Q: What does DFT (PBEsol) give for CaZrO₃ (space group No. 156) (remark: doubtful: it includes the strain energy of another functional's geometry)?
A: The ΔH_f is -3.28 eV per atom.
Experimentally, CaZrO3 (Pnma) has a formation enthalpy of -1776 kJ/mol (powder, 298.15 K, hydrofluoric acid solution calorimetry).

Task: estimate the DFT (PBE) result for SiGe₇ (space group No. 146).
Answer: ΔH_f 0.16 eV per atom

Task: estimate the DFT (PBE) result for HfZrN₂ (space group No. 123).
Answer: ΔH_f -1.75 eV per atom

Task: estimate the SCAN result for Si₅C₃Sn₂ (space group No. 8) (remark: doubtful: it includes the strain energy of another functional's geometry).
Answer: ΔH_f 0.31 eV per atom

Task: estimate the r2SCAN meta-GGA result for SnGeSi₅C₅ (space group No. 8).
Answer: ΔH_f 0.57 eV per atom

Task: estimate the DFT (PBEsol) result for InCu3O2 (space group R-3m).
Answer: ΔH_f -0.44 eV per atom

Task: estimate the DFT (PBEsol) result for In4PSb2As (space group Pm).
Answer: ΔH_f -0.11 eV per atom

Q: What does DFT (PBEsol) give for Al₂B₂As₃Sb (space group No. 8)?
A: The ΔH_f is 0.06 eV per atom.

Task: estimate the DFT (PBE) result for Li₃Cd (space group No. 221).
Answer: ΔH_f -0.17 eV per atom

Task: estimate the DFT-LDA result for NaBaP (space group No. 189).
Answer: ΔH_f -0.91 eV per atom

Task: estimate the r2SCAN meta-GGA result for Ta₂O₅ (space group No. 65) (remark: doubtful: it includes the strain energy of another functional's geometry).
Answer: ΔH_f -3.10 eV per atom
In the lab, Ta2O5 (phase not stated) shows a formation enthalpy of -489 kcal/mol (298 K).

Task: estimate the DFT (PBE) result for NbMoCN (space group P63mc).
Answer: ΔH_f -0.53 eV per atom

Q: What does DFT (PBEsol) give for delta′-NbN?
A: The ΔH_f is -1.23 eV per atom.
Experiment gives NbN (phase not stated) a formation enthalpy of -236.4 kJ/mol (298.15 K).

Task: estimate the revTPSS result for La2Pd3PtGa3Al3 (space group P3m1) (remark: doubtful: it includes the strain energy of another functional's geometry).
Answer: ΔH_f -0.85 eV per atom

Q: What does DFT-LDA give for InGaS₂ (space group No. 160)?
A: The ΔH_f is -0.67 eV per atom.

Task: estimate the DFT (PBE) result for Ti₂NbN₃ (space group No. 139) (remark: doubtful: it includes the strain energy of another functional's geometry).
Answer: ΔH_f -1.52 eV per atom

Q: What does PBE+D3(BJ) give for a sheet of PtSeTe (space group P3m1) (1 layer)?
A: The ΔH_f is -0.29 eV per atom.

Q: What does PET-OMat-S+D3(BJ) (machine-learned potential) give for a 2D sheet of HfZrSe₄ (space group No. 12) (1 layer)?
A: The ΔH_f is -1.23 eV per atom.

Task: estimate the r2SCAN+rVV10 result for TiNbCN (space group No. 12) (remark: doubtful: it includes the strain energy of another functional's geometry).
Answer: ΔH_f -1.30 eV per atom

Q: What does MACE-MPA-0 (machine-learned potential) give for L11 NiCu (space group R-3m)?
A: The ΔH_f is 0.02 eV per atom.

Task: estimate the PET-OMat-S+D3(BJ) (machine-learned potential) result for Al₅Ga₃Te₂Se₃S₃ (space group No. 156).
Answer: ΔH_f -0.56 eV per atom

Q: What does DFT (PBE) give for NbC (space group P63/mmc)?
A: The ΔH_f is -0.47 eV per atom.
Experiment gives NbC (NaCl type, Fm-3m) a formation enthalpy of -33.6 kcal/mol (298 K).

Q: What does revPBE+D3(BJ) give for Ga₆PN₅ (space group No. 157) (remark: doubtful: it includes the strain energy of another functional's geometry)?
A: The ΔH_f is -0.41 eV per atom.

Q: What does PET-MAD-S 1.6 (machine-learned potential) give for In₃GaTe₄ (space group No. 121)?
A: The ΔH_f is -0.38 eV per atom.